First-principles data

When Sc2ZrAlC [P4/mmm, no. 123] is calculated with r2SCAN (remark: metallic, and in good metals electrons carry most of the heat), the electronic heat conductivity λe at 300 K by the Wiedemann–Franz–Lorenz law is 30 W/(m K), the B/G is 1.23, the longitudinal elastic wave velocity (vl) is 7.84 km s⁻¹, the sound velocity vT (shear mode) is 4.89 km s⁻¹, the average sound velocity is 5.39 km s⁻¹, the θD is 610 K and the minimum lattice thermal conductivity is 1.4 W/(m K).
We ran r2SCAN on Li5In4 [P-3m1] (remark: metallic, and in good metals electrons carry most of the heat) and found that its electronic heat conductivity λe at 300 K by the Wiedemann–Franz–Lorenz law is 54 W/(m K), its B/G is 1.32, its longitudinal elastic wave velocity (vl) is 3.93 km s⁻¹, its sound velocity vT (shear mode) is 2.41 km s⁻¹, its average sound velocity is 2.66 km s⁻¹, its θD is 296 K and its minimum lattice thermal conductivity is 0.68 W/(m K).
We ran r2SCAN on Y3RhGa3Si2 [P-62m, no. 189] (remark: metallic, and in good metals electrons carry most of the heat) and found that its electronic heat conductivity λe at 300 K by the Wiedemann–Franz–Lorenz law is 20 W/(m K), its B/G is 1.46, its longitudinal elastic wave velocity (vl) is 5.63 km s⁻¹, its sound velocity vT (shear mode) is 3.37 km s⁻¹, its average sound velocity is 3.73 km s⁻¹, its θD is 415 K and its minimum lattice thermal conductivity is 0.96 W/(m K).
We ran r2SCAN on Ti4AuZnC2 [P-6m2, no. 187] (remark: metallic, and in good metals electrons carry most of the heat) and found that its electronic heat conductivity λe at 300 K by the Wiedemann–Franz–Lorenz law is 14 W/(m K), its B/G is 1.86, its longitudinal elastic wave velocity (vl) is 5.96 km s⁻¹, its sound velocity vT (shear mode) is 3.33 km s⁻¹, its average sound velocity is 3.71 km s⁻¹, its θD is 461 K and its minimum lattice thermal conductivity is 1.2 W/(m K).
We ran r2SCAN on ScZnIn2 [P4/mmm, no. 123] (remark: metallic, and in good metals electrons carry most of the heat) and found that its electronic heat conductivity λe at 300 K by the Wiedemann–Franz–Lorenz law is 72 W/(m K), its B/G is 1.56, its longitudinal elastic wave velocity (vl) is 4.46 km s⁻¹, its sound velocity vT (shear mode) is 2.62 km s⁻¹, its average sound velocity is 2.91 km s⁻¹, its θD is 318 K and its minimum lattice thermal conductivity is 0.73 W/(m K).
We ran r2SCAN on YScIrZn [F-43m, no. 216] (remark: metallic, and in good metals electrons carry most of the heat) and found that its electronic heat conductivity λe at 300 K by the Wiedemann–Franz–Lorenz law is 36 W/(m K), its B/G is 3.22, its longitudinal elastic wave velocity (vl) is 4.31 km s⁻¹, its sound velocity vT (shear mode) is 2.02 km s⁻¹, its average sound velocity is 2.28 km s⁻¹, its θD is 253 K and its minimum lattice thermal conductivity is 0.65 W/(m K).
When PtAl6Ge2 [P-62m, no. 189] is calculated with r2SCAN (remark: metallic, and in good metals electrons carry most of the heat), the PBEsol Wiedemann-Franz electronic thermal conductivity κel at 300 K is 30 W/(m K), the B/G is 2.97, the longitudinal elastic wave velocity (vl) is 4.96 km s⁻¹, the sound velocity vT (shear mode) is 2.39 km s⁻¹, the average sound velocity is 2.68 km s⁻¹, the θD is 312 K and the minimum lattice thermal conductivity is 0.83 W/(m K).
We ran r2SCAN on fluorite-type PtGa2 (remark: metallic, and in good metals electrons carry most of the heat) and found that its electronic heat conductivity λe at 300 K by the Wiedemann–Franz–Lorenz law is 67 W/(m K), its B/G is 5.78, its longitudinal elastic wave velocity (vl) is 3.95 km s⁻¹, its sound velocity vT (shear mode) is 1.48 km s⁻¹, its average sound velocity is 1.68 km s⁻¹, its θD is 193 K and its minimum lattice thermal conductivity is 0.57 W/(m K).
We ran r2SCAN on CaPdPtGa2 [I-4m2, no. 119] (remark: metallic, and in good metals electrons carry most of the heat) and found that its electronic heat conductivity λe at 300 K by the Wiedemann–Franz–Lorenz law is 33 W/(m K), its B/G is 3.43, its longitudinal elastic wave velocity (vl) is 3.86 km s⁻¹, its sound velocity vT (shear mode) is 1.77 km s⁻¹, its average sound velocity is 1.99 km s⁻¹, its θD is 224 K and its minimum lattice thermal conductivity is 0.59 W/(m K).
When HfPtCuIn [F-43m] is calculated with r2SCAN (remark: metallic, and in good metals electrons carry most of the heat), the electronic heat conductivity λe at 300 K by the Wiedemann–Franz–Lorenz law is 16 W/(m K), the B/G is 4.09, the longitudinal elastic wave velocity (vl) is 4.00 km s⁻¹, the sound velocity vT (shear mode) is 1.72 km s⁻¹, the average sound velocity is 1.94 km s⁻¹, the θD is 225 K and the minimum lattice thermal conductivity is 0.63 W/(m K).
When TiAl3-type HfGa3 is calculated with r2SCAN (remark: metallic, and in good metals electrons carry most of the heat), the electronic heat conductivity λe at 300 K by the Wiedemann–Franz–Lorenz law is 64 W/(m K), the B/G is 1.38, the longitudinal elastic wave velocity (vl) is 4.84 km s⁻¹, the sound velocity vT (shear mode) is 2.94 km s⁻¹, the average sound velocity is 3.24 km s⁻¹, the θD is 377 K and the minimum lattice thermal conductivity is 0.91 W/(m K).
We ran r2SCAN on HfRhPtIn [I-4m2, no. 119] (remark: metallic, and in good metals electrons carry most of the heat) and found that its electronic heat conductivity λe at 300 K by the Wiedemann–Franz–Lorenz law is 24 W/(m K), its B/G is 2.68, its longitudinal elastic wave velocity (vl) is 4.45 km s⁻¹, its sound velocity vT (shear mode) is 2.22 km s⁻¹, its average sound velocity is 2.49 km s⁻¹, its θD is 288 K and its minimum lattice thermal conductivity is 0.75 W/(m K).
We ran r2SCAN on Ir2MoGa [P4/mmm, no. 123] (remark: metallic, and in good metals electrons carry most of the heat) and found that its PBEsol Wiedemann-Franz electronic thermal conductivity κel at 300 K is 65 W/(m K), its B/G is 2.07, its longitudinal elastic wave velocity (vl) is 5.43 km s⁻¹, its sound velocity vT (shear mode) is 2.94 km s⁻¹, its average sound velocity is 3.28 km s⁻¹, its θD is 403 K and its minimum lattice thermal conductivity is 1.1 W/(m K).
When La3Ta2N6 [I4/mmm, no. 139] is calculated with r2SCAN (remark: metallic, and in good metals electrons carry most of the heat), the electronic heat conductivity λe at 300 K by the Wiedemann–Franz–Lorenz law is 14 W/(m K), the B/G is 1.91, the longitudinal elastic wave velocity (vl) is 5.84 km s⁻¹, the sound velocity vT (shear mode) is 3.24 km s⁻¹, the average sound velocity is 3.61 km s⁻¹, the θD is 434 K and the minimum lattice thermal conductivity is 1.1 W/(m K).
When Sc5Se8 [C2/m, no. 12] is calculated with r2SCAN+rVV10 (remark: metallic, and in good metals electrons carry most of the heat), the charge-carrier thermal conductivity LσT at 300 K calculated with r²SCAN is 10 W/(m K), the B/G is 2.12, the longitudinal elastic wave velocity (vl) is 4.24 km s⁻¹, the sound velocity vT (shear mode) is 2.28 km s⁻¹, the average sound velocity is 2.55 km s⁻¹, the θD is 261 K and the minimum lattice thermal conductivity is 0.58 W/(m K).
We ran r2SCAN on TbNi2Si2 [I4/mmm] (remark: metallic, and in good metals electrons carry most of the heat) and found that its electronic heat conductivity λe at 300 K by the Wiedemann–Franz–Lorenz law is 43 W/(m K), its B/G is 1.88, its longitudinal elastic wave velocity (vl) is 5.81 km s⁻¹, its sound velocity vT (shear mode) is 3.24 km s⁻¹, its average sound velocity is 3.61 km s⁻¹, its θD is 438 K and its minimum lattice thermal conductivity is 1.1 W/(m K).
When LaRh2Pt3 [Cmmm, no. 65] is calculated with r2SCAN (remark: metallic, and in good metals electrons carry most of the heat), the electronic heat conductivity λe at 300 K by the Wiedemann–Franz–Lorenz law is 34 W/(m K), the B/G is 2.37, the longitudinal elastic wave velocity (vl) is 4.59 km s⁻¹, the sound velocity vT (shear mode) is 2.39 km s⁻¹, the average sound velocity is 2.67 km s⁻¹, the θD is 303 K and the minimum lattice thermal conductivity is 0.76 W/(m K).
Experimentally, KBi2 (Fd-3m) has a Debye temperature of 123.4 K (single crystal, calorimetric, low-temperature specific heat). When Laves phase KBi2 is calculated with r2SCAN+rVV10 (remark: metallic, and in good metals electrons carry most of the heat), the PBEsol Wiedemann-Franz electronic thermal conductivity κel at 300 K is 27 W/(m K), the B/G is 3.74, the longitudinal elastic wave velocity (vl) is 2.55 km s⁻¹, the sound velocity vT (shear mode) is 1.13 km s⁻¹, the average sound velocity is 1.28 km s⁻¹, the θD is 116 K and the minimum lattice thermal conductivity is 0.25 W/(m K).
When Hf5NbC6 [C2/m] is calculated with r2SCAN (remark: metallic, and in good metals electrons carry most of the heat), the electronic heat conductivity λe at 300 K by the Wiedemann–Franz–Lorenz law is 45 W/(m K), the B/G is 1.26, the longitudinal elastic wave velocity (vl) is 6.67 km s⁻¹, the sound velocity vT (shear mode) is 4.15 km s⁻¹, the average sound velocity is 4.57 km s⁻¹, the θD is 590 K and the minimum lattice thermal conductivity is 1.6 W/(m K).
When Zr2SbP [P63/mmc] is calculated with r2SCAN (remark: metallic, and in good metals electrons carry most of the heat), the electronic heat conductivity λe at 300 K by the Wiedemann–Franz–Lorenz law is 24 W/(m K), the B/G is 1.66, the longitudinal elastic wave velocity (vl) is 5.77 km s⁻¹, the sound velocity vT (shear mode) is 3.34 km s⁻¹, the average sound velocity is 3.70 km s⁻¹, the θD is 398 K and the minimum lattice thermal conductivity is 0.90 W/(m K).
When TiV5C6 [C2/m, no. 12] is calculated with r2SCAN (remark: metallic, and in good metals electrons carry most of the heat), the electronic heat conductivity λe at 300 K by the Wiedemann–Franz–Lorenz law is 16 W/(m K), the B/G is 1.41, the longitudinal elastic wave velocity (vl) is 10.3 km s⁻¹, the sound velocity vT (shear mode) is 6.22 km s⁻¹, the average sound velocity is 6.87 km s⁻¹, the θD is 981 K and the minimum lattice thermal conductivity is 2.9 W/(m K).
We ran r2SCAN on Zr2Ta2Rh [I4/mmm, no. 139] (remark: metallic, and in good metals electrons carry most of the heat) and found that its electronic heat conductivity λe at 300 K by the Wiedemann–Franz–Lorenz law is 18 W/(m K), its B/G is 2.85, its longitudinal elastic wave velocity (vl) is 4.55 km s⁻¹, its sound velocity vT (shear mode) is 2.22 km s⁻¹, its average sound velocity is 2.50 km s⁻¹, its θD is 280 K and its minimum lattice thermal conductivity is 0.71 W/(m K).
We ran r2SCAN on Zr2NiAl8 [P4/mmm, no. 123] (remark: metallic, and in good metals electrons carry most of the heat) and found that its electronic heat conductivity λe at 300 K by the Wiedemann–Franz–Lorenz law is 30 W/(m K), its B/G is 1.53, its longitudinal elastic wave velocity (vl) is 7.14 km s⁻¹, its sound velocity vT (shear mode) is 4.22 km s⁻¹, its average sound velocity is 4.67 km s⁻¹, its θD is 547 K and its minimum lattice thermal conductivity is 1.3 W/(m K).
When Nb3Se4 [P63/m, no. 176] is calculated with r2SCAN (remark: metallic, and in good metals electrons carry most of the heat), the electronic heat conductivity λe at 300 K by the Wiedemann–Franz–Lorenz law is 1.9 W/(m K), the B/G is 1.71, the longitudinal elastic wave velocity (vl) is 4.63 km s⁻¹, the sound velocity vT (shear mode) is 2.66 km s⁻¹, the average sound velocity is 2.95 km s⁻¹, the θD is 313 K and the minimum lattice thermal conductivity is 0.70 W/(m K).
We ran r2SCAN on Ta3NbMo2 [P4/mmm] (remark: metallic, and in good metals electrons carry most of the heat) and found that its electronic heat conductivity λe at 300 K by the Wiedemann–Franz–Lorenz law is 53 W/(m K), its B/G is 3.81, its longitudinal elastic wave velocity (vl) is 4.68 km s⁻¹, its sound velocity vT (shear mode) is 2.06 km s⁻¹, its average sound velocity is 2.33 km s⁻¹, its θD is 269 K and its minimum lattice thermal conductivity is 0.74 W/(m K).
When FePd2 [I4/mmm, no. 139] is calculated with r2SCAN (remark: metallic, and in good metals electrons carry most of the heat), the PBEsol Wiedemann-Franz electronic thermal conductivity κel at 300 K is 320 W/(m K), the B/G is 4.11, the longitudinal elastic wave velocity (vl) is 4.67 km s⁻¹, the sound velocity vT (shear mode) is 2.00 km s⁻¹, the average sound velocity is 2.26 km s⁻¹, the θD is 277 K and the minimum lattice thermal conductivity is 0.82 W/(m K).
We ran r2SCAN on ScAu4 [I4/m] (remark: metallic, and in good metals electrons carry most of the heat) and found that its electronic heat conductivity λe at 300 K by the Wiedemann–Franz–Lorenz law is 66 W/(m K), its B/G is 3.30, its longitudinal elastic wave velocity (vl) is 3.60 km s⁻¹, its sound velocity vT (shear mode) is 1.67 km s⁻¹, its average sound velocity is 1.88 km s⁻¹, its θD is 215 K and its minimum lattice thermal conductivity is 0.57 W/(m K).
We ran r2SCAN on TiGe [Cmcm, no. 63] (remark: metallic, and in good metals electrons carry most of the heat) and found that its electronic heat conductivity λe at 300 K by the Wiedemann–Franz–Lorenz law is 19 W/(m K), its B/G is 1.94, its longitudinal elastic wave velocity (vl) is 6.00 km s⁻¹, its sound velocity vT (shear mode) is 3.32 km s⁻¹, its average sound velocity is 3.70 km s⁻¹, its θD is 437 K and its minimum lattice thermal conductivity is 1.1 W/(m K).
We ran r2SCAN on Sc4C2SbTe [P-6m2, no. 187] (remark: metallic, and in good metals electrons carry most of the heat) and found that its PBEsol Wiedemann-Franz electronic thermal conductivity κel at 300 K is 24 W/(m K), its B/G is 1.69, its longitudinal elastic wave velocity (vl) is 6.05 km s⁻¹, its sound velocity vT (shear mode) is 3.48 km s⁻¹, its average sound velocity is 3.86 km s⁻¹, its θD is 438 K and its minimum lattice thermal conductivity is 1.0 W/(m K).
In the lab, Pd2Si (P-62m) shows a Debye temperature of 337 K (calorimetric, low-temperature specific heat). We ran r2SCAN on Pd2Si [I4/mmm, no. 139] (remark: metallic, and in good metals electrons carry most of the heat) and found that its electronic heat conductivity λe at 300 K by the Wiedemann–Franz–Lorenz law is 120 W/(m K), its B/G is 3.90, its longitudinal elastic wave velocity (vl) is 5.20 km s⁻¹, its sound velocity vT (shear mode) is 2.27 km s⁻¹, its average sound velocity is 2.57 km s⁻¹, its θD is 308 K and its minimum lattice thermal conductivity is 0.88 W/(m K).
When PtCu6Ag [P4/mmm] is calculated with r2SCAN (remark: metallic, and in good metals electrons carry most of the heat), the electronic heat conductivity λe at 300 K by the Wiedemann–Franz–Lorenz law is 240 W/(m K), the B/G is 2.72, the longitudinal elastic wave velocity (vl) is 4.68 km s⁻¹, the sound velocity vT (shear mode) is 2.32 km s⁻¹, the average sound velocity is 2.61 km s⁻¹, the θD is 333 K and the minimum lattice thermal conductivity is 0.95 W/(m K).
When PrCoGe3 [I4mm, no. 107] is calculated with r2SCAN (remark: metallic, and in good metals electrons carry most of the heat), the electronic heat conductivity λe at 300 K by the Wiedemann–Franz–Lorenz law is 26 W/(m K), the B/G is 1.82, the longitudinal elastic wave velocity (vl) is 4.90 km s⁻¹, the sound velocity vT (shear mode) is 2.76 km s⁻¹, the average sound velocity is 3.07 km s⁻¹, the θD is 346 K and the minimum lattice thermal conductivity is 0.83 W/(m K).